* monoclinic C2H9N4O4Bi [Cc]: SevenNet-0+D3(BJ) (machine-learned potential) average volume per atom 9.4 Å^3/atom
* zincblende aluminum nitride, under 12 GPa: evGW0@r2SCAN calculated minimum direct energy gap 6.985 eV [experimental value: AlN (F-43m): smallest direct gap 5.93 eV (film, spectroscopic ellipsometry)]
* rhombohedral LaCuO3 [R-3c], -1% uniaxial deformation along [0001]: PBEsol+DMFT largest screened d-shell local moment in the paramagnetic phase 0.109 Bohr magnetons, instantaneous d-shell moment (maximum over sites) 0.941 Bohr magnetons, mass enhancement factor 1.318
* CaHfSiGeO7 [P1]: DFT (PBEsol) calculated minimum direct energy gap 4.457 eV
* triclinic C6H8In2O4 [P-1]: DD-r2SCANH calculated VBM–CBM gap 5.38 eV
* trigonal FePtF6 [P-31c]: r2SCAN+rVV10 density of states N(E) averaged over approximately E_F ± 0.4 eV 0.304 states/eV per atom, DOS spin polarization near E_F -99.87 %, largest local spin magnetic moment μ_spin 3.991 Bohr magnetons
* cubic TiIr2 [Fd-3m]: DFT (r2SCAN) ΔE_f -0.42 eV/atom
* tetragonal CsSrBi [P4/nmm], under 3 GPa: HSE06+BSE median energy of optical transitions 3.355 eV